γ-indium(III) selenide was studied in r2SCAN, where its bulk modulus equals 24 GPa. Measurements on In2Se3 (P61) find a bulk modulus of 28.2 GPa (powder, synchrotron X-ray diffraction to 3 GPa).

hexagonal pentatitanium trisilicide (No. 193) was studied in r2SCAN, where its bulk modulus equals 148 GPa. In experiments on Ti5Si3 (P63/mcm), the bulk modulus is 140 GPa (single crystal, Hill average of elastic constants measured by resonance).